DFT results

HSE run on clinopyroxene-type LiVO3 finished: theoretical Eg = 4.64 eV; vs observed: band gap = 3.1 eV (powder, 295 K, diffuse reflectance)
r²SCAN run on LiHo(CN2)2 (No. 12) finished: ρ = 3.82 g cm⁻³, energy above the convex hull of competing phases = 20 meV/atom